tetragonal MnFeCo₃Ni₃ (P4mm) by MACE-MPA-0 (machine-learned potential) -> E_f -0.03 eV/atom
hexagonal SiGeO₄ (P6₃) by MACE-MPA-0 (machine-learned potential) -> E_f -2.36 eV/atom
monoclinic HfSnTe₃S (Pm) by LDA -> E_f -0.63 eV/atom
alpha-Sr₂VO₄ (I4/mmm) by revPBE -> E_f -2.77 eV/atom
monoclinic Sb₂S₃ (C2/m) by PBE+D3(BJ) -> E_f -0.35 eV/atom; vs experiment: Sb2S3 (amorphous, orange): formation enthalpy -36 kcal/mol (298 K)
rhombohedral HfZrC₂ (R-3m) by PBEsol -> E_f -0.98 eV/atom
tetragonal CoRhCu₂Al₈ (P422) by optB88-vdW (remark: doubtful: it includes the strain energy of another functional's geometry) -> E_f -0.36 eV/atom
orthorhombic Si₃C (Pmn2₁) by PBEsol -> E_f 0.14 eV/atom
K3Sb (P63/mmc) by rev-vdW-DF2 (remark: doubtful: it includes the strain energy of another functional's geometry) -> E_f -0.45 eV/atom; vs experiment: formation enthalpy -188 kJ/mol, or -0.487 eV/atom (hexagonal DO18, 298 K)
B2 ScRu (Pm-3m) by PBEsol (remark: doubtful: it includes the strain energy of another functional's geometry) -> E_f -0.52 eV/atom; vs experiment: formation enthalpy -89 kJ/mol, or -0.4612 eV/atom (powder, direct synthesis calorimetry)
TaWMo2P4 (Pmm2) by TPSS -> E_f -0.65 eV/atom
trigonal Ti₃CN₂ (P-3m1) by SevenNet-l3i5 (machine-learned potential) -> E_f -1.50 eV/atom
rhombohedral Cu₅Zn₂ (R-3m) by PBE -> E_f -0.03 eV/atom
hexagonal Ag₃Cd (P6₃/mmc) by PBEsol -> E_f -0.06 eV/atom
tetragonal Ba₄Sn₂TiRuO₁₂ (I4/mmm) by r2SCAN (remark: doubtful: it includes the strain energy of another functional's geometry) -> E_f -2.60 eV/atom
monoclinic Cd₅HgS₆ (Pm) by MACE-MPA-0+D3(BJ) (machine-learned potential) -> E_f -0.60 eV/atom